First-principles data

According to DFT-PBEsol, WNb2Mo3Co7 (space group R3m) (-0.75% biaxial strain in the (11-20) plane) has a volume of 12.5 A^3/atom.

According to DFT (LDA), YGe2NbO8 (space group I-4, #82) has a volume of 10.3 A^3/atom.

At the DFT-r2SCAN level, Ba2YCu3O8 (space group P4/mmm, #123) (-0.75% biaxial strain in the (100) plane) shows a volume of 12.2 A^3/atom.

According to MEAM (force field), Co6Pd (space group C2/m) (-2.4% biaxial strain in the (001) plane) has a volume of 11.5 A^3/atom.

At the DFT-PBEsol level, Sr2Ge (space group P63/mmc, #194) shows a volume of 31.0 A^3/atom. When Sr2Ge (Pnma) is measured, the volume is 33.67 Å³/atom (diffraction).

According to DFT-r2SCAN, W2MoN3 (space group Amm2, #38) (+2% biaxial strain in the (001) plane) has a volume of 10.5 A^3/atom.

At the DFT-PBEsol level, MgNiFe4O8 (space group R3m) (-1.6% biaxial strain in the (0001) plane) (remark: not the ground state; doubtful: the cells may be in different spin or electronic states, so their differences needn't come from the stated change) shows a volume of 9.4 A^3/atom.

At the DFT-r2SCAN level, 4H-Ge shows a volume of 22.9 A^3/atom. When Ge (Fd-3m) is measured, the volume is 22.64 Å³/atom (298 K, diffraction).

At the PBE+U level, Eu3ScBi5 (space group Cmcm, #63) shows a volume of 31.7 A^3/atom.

According to PET-OMat-S (machine-learned potential), GeSi7 (space group P-4m2, #115) has a volume of 20.8 A^3/atom.

At the GFN1-xTB (tight binding) level, InGaN2 (space group P3m1, #156) shows a volume of 15.0 A^3/atom.

At the DFT-r2SCAN level, NbP (space group I41md, #109) (-1.6% uniaxial strain along [110]) shows a volume of 15.8 A^3/atom.

At the DFT-PBE level, GaAlO3 (space group R3m, #160) (-0.8% biaxial strain in the (11-20) plane) shows a volume of 9.8 A^3/atom.

According to MACE-MPA-0 (machine-learned potential), YP (space group Fm-3m, #225) has a volume of 22.8 A^3/atom. Measurements on it find a volume of 22.69 Å³/atom (diffraction).

According to PET-MAD-S 1.6 (machine-learned potential), Nb4AsP3 (space group C2) has a volume of 16.4 A^3/atom.

According to rev-vdW-DF2, TiPtSe4 (space group P-3m1, #164) has a volume of 21.5 A^3/atom.

At the PET-OMat-S (machine-learned potential) level, CuNiSeTe (space group R3m) (at 12 GPa) shows a volume of 16.0 A^3/atom.

At the DFT-PBEsol level, Na6GeSe (space group P-6m2) shows a volume of 26.5 A^3/atom.

At the DFT-PBEsol level, LiAlCo4Se8 (space group F-43m, #216) shows a volume of 18.2 A^3/atom.

At the MACE-MPA-0+D3(BJ) (machine-learned potential) level, KBiTi2O6 (space group I-42m, #121) shows a volume of 11.7 A^3/atom.

At the PET-OMat-S (machine-learned potential) level, In2AsSb (space group Pmc21) shows a volume of 33.0 A^3/atom.

At the DFT (LDA) level, SrSnBr2I2 (space group R3m) shows a volume of 35.8 A^3/atom.

According to DFT-PBE, Er4FeGe (space group P4/mcc, #124) has a volume of 24.1 A^3/atom.

According to PET-OMat-S (machine-learned potential), YHf2Ta (space group Pmm2, #25) (-1.6% biaxial strain in the (001) plane) has a volume of 22.8 A^3/atom.